At the PBE0 level, P-copper tungsten sulfide ((001) biaxial strain, ε = +1.5%) shows a calculated direct band gap of 3.307 eV.
At the PBEsol level, ordered Ga0.5Al0.5N (P4/mmm) ((001) biaxial strain, ε = +1.6%) shows a lowest ω_opt(Γ) (< 0 if imaginary) of 204.5 cm-1, a direction-averaged optical dielectric constant of 6.644 and a polarization-averaged long-wavelength refractive index of 2.578. Experimentally, Ga0.5Al0.5N (alloy, P63mc) has an electronic permittivity of 4.4 (film, in the basal plane, infrared ellipsometry).
According to r2SCAN, titanium dioxide (TiO2) (Fd-3m) has an atomic volume of 24.2 Å3/atom. As measured, TiO2 (P42/mnm) has a volume of 10.39 Å³/atom (diffraction).
According to PBE, HfTiS4 (Pmmn) (at 5 GPa) has an atomic volume of 18.5 Å3/atom.
According to rev-vdW-DF2, Sn3Ge2C (P3m1) (-3.6% biaxial strain in (0001), no Poisson relaxation) has an electronic density of states near the Fermi level (within about 0.2 eV) of 0.294 states/eV per atom, an E_strained − E_unstrained of 29.06 meV/atom and a direction-averaged in-plane stress σip (positive for tension) of -5.766 GPa.
According to PBE, HfNbN2 (C2/m) has a minimum distance from Hf to its nearest neighbors of 2.242 Å and a longest Hf–neighbour distance in the first coordination sphere of 2.276 Å.
At the PBE level, Mo2TiVO8 (Pmmm) shows an atomic volume of 10.8 Å3/atom.
According to LDA, ZrAs (Fm-3m) has a single-crystal elastic constant C44 of 39.31 GPa.
At the SevenNet-0 (machine-learned potential) level, VW7N8 (P3m1) shows a GH of 122.3 GPa, a Young's modulus (Voigt–Reuss–Hill average) of 332.3 GPa, a single-crystal elastic constant C11 of 535.5 GPa, a single-crystal elastic constant C12 of 308.2 GPa, a single-crystal elastic constant C13 of 256.1 GPa and a single-crystal elastic constant C33 of 865.2 GPa.
According to PBEsol, CrB-type YbSi has a ⟨vF⟩ of 0.737 10⁵ m/s.
According to vdW-DF-C09, Al3B5N8 (Imm2) (at 3 GPa) has an electron effective mass of 0.82 m0.
According to PBE, Sc3GaAlN5 (Cm) (remark: doubtful: it includes the strain energy of another functional's geometry) has an E_f of -1.38 eV atom⁻¹.
According to PBE, L12 Pt3Zn (Pm-3m) has a direction-averaged Drude plasma frequency of 6.291 eV, a ρ0λ averaged over transport directions of 6.799 10⁻¹⁶ Ω m², a Voigt-Reuss-Hill Poisson ratio ν_VRH of 0.353, a polycrystalline longitudinal elastic wave velocity vl of 4.139 km s⁻¹, an aggregate shear-wave velocity VS of 1.971 km s⁻¹ and a θD from elastic constants of 266.8 K.
According to PBEsol, NiCo2Si6 (Immm) has an atomic volume of 12.6 Å3/atom.
According to PBE+D3(BJ), ordered W0.75Mo0.25Se2 (Pmm2) ((010) biaxial strain, ε = +1.5%) has a longest Mo–neighbour distance in the first coordination sphere of 2.544 Å and a perpendicular strain ε⊥ along the (010) normal of -0.567 %.
At the PET-OMAD-S (machine-learned potential) level, ordered MgS0.5Se0.5 (P-4m2) shows an atomic volume of 24.3 Å3/atom.
At the PBE+U level, Ba3RuMn2O9 (Cm) shows a cell parameter a of 10.20 Å, a lattice parameter b of 5.745 Å, a c of 8.006 Å and a conventional unit cell angle β of 115.3 deg.
At the WC level, Mg3Be3Zn2S8 (C2/m) (under 4 GPa pressure) shows an electron effective mass of 0.38 m0.
According to PBEsol, Ag2CuSn (Pmn21) (under 12 GPa pressure) has a cell parameter a of 4.493 Å, a lattice parameter b of 4.845 Å, a c of 5.650 Å, a density of 10.75 g/cm^3, a mean nearest-neighbor separation of 2.735 Å and a minimum distance from Cu to its nearest neighbors of 2.751 Å.
According to PBEsol, ordered ZnS0.5Se0.5 (R3m) (remark: without LO-TO splitting) has a highest phonon wavenumber at q = 0 (without LO–TO splitting) of 301 cm-1.
At the PBEsol level, MoWO6 (Amm2) (+1.6% biaxial strain in the (001) plane, other dimensions held) (remark: doubtful) shows a directional harmonic mean hole mass ⟨1/mh*⟩⁻¹ of 1.682 m0.
At the PBE level, GeTiO4 (Cmmm) shows a lowest ω_opt(Γ) (< 0 if imaginary) of 47.73 cm-1.
At the PBE level, MgB2TiO6 (R-3) (-0.8% biaxial strain in the (11-20) plane) shows a perpendicular strain ε⊥ along the (11-20) normal of 0.399 %.
According to r2SCAN, zinc-blende Si0.5Ge0.5 has a total energy with respect to the P3m1 structure of -5.58 meV/atom.